Simulation summary

cadmium thiogallate (space group No. 40) was studied in PBEsol, where its hole conductivity effective mass (directional harmonic mean) equals 0.488 m_0. As measured, CdGa2S4 (I-4) has a hole mass of 0.59 m_e (single crystal, 10 K, analysis of measured exciton spectra).
Within PET-OMat-S+D3(BJ) (machine-learned potential), a neutral missing N atom (VN) (next to 3 Al and 3 Y) in yttrium scandium aluminum nitride YScAlN3 (space group No. 156) (24-site supercell, all Δμ = 0 relative to the elemental phases) is found to have an E_f of 3.69 eV.
Within PBEsol, a (11-20)-oriented BrKO3 surface (space group No. 160) (9.1 Å thick layer) (remark: doubtful: it includes the strain energy of another functional's geometry) is found to have a specific surface energy of 0.21 J m-2.
Within r2SCAN, Sc-site Mn (MnSc) (site 3 of 3) in ordered In0.25Sc0.75N (space group No. 25) (+2% in-plane biaxial strain, (001)-oriented (hexagonal parent {10-10}), doping level 1 in 12) is found to have a substitution energy of 3.64 eV.
A sheet of Sb2SSeTe was studied in PBE (remark: doubtful), where its CBM depth below vacuum equals 4.78 eV.
Within r2SCAN, the (100) facet of beryllium cadmium tin phosphide BeCdSn2P4 (space group No. 82) (8.5 Å thick layer) is found to have an E_vac − E_VBM of 4.97 eV.
Within HSE06@PBE, As-site Ge (GeAs) in lucabindiite (As4ClKO6) (site fraction 1/12) is found to have a computed largest spacing between adjacent energy levels near the Fermi level of 2.089 eV, a computed gap between the highest occupied and lowest unoccupied levels of 1.635 eV, a M_tot per cell of 1 Bohr magnetons and a maximum site-projected spin moment of 0.200 Bohr magnetons.
A slab model of the (110) surface of boron antimonide (~8 Å thick) was studied in HSE06, where its E_vac − E_VBM equals 5.24 eV.
a (110)-oriented L10 iron platinum surface (space group No. 123) (9.5 Å thick layer) was studied in MACE-MPA-0 (machine-learned potential), where its specific surface energy equals 2.05 J m-2.
diamond cubic silicon was studied in r2SCAN, where its G_VRH equals 69.19 GPa, its Young's modulus E in the Hill approximation equals 167.9 GPa, its c11 equals 168.6 GPa, its c12 equals 62.01 GPa, its c44 equals 82.40 GPa and its Poisson's ratio ν_H in the Hill approximation equals 0.213. When it is measured, the shear modulus is 65.97 GPa (298 K), the Young's modulus is 170 GPa (single crystal, LSI chip), the C11 is 167.4 GPa (diamond structure, elastic wave velocity), the C12 is 63.94 GPa (single crystal, 300 K), the C44 is 80 GPa (single crystal, 300 K) and the Poisson's ratio is 0.28 (diamond cubic, 300 K, (100) orientation).
body-centered cubic gold was studied in r2SCAN, where its atomic volume equals 17.6 Å³ per atom. When Au (Fm-3m) is measured, the volume is 16.96 Å³/atom (diffraction).
Within PBE, Zn3PbSn2As5P (space group I212121) is found to have a computed energy band gap of 0.00 eV.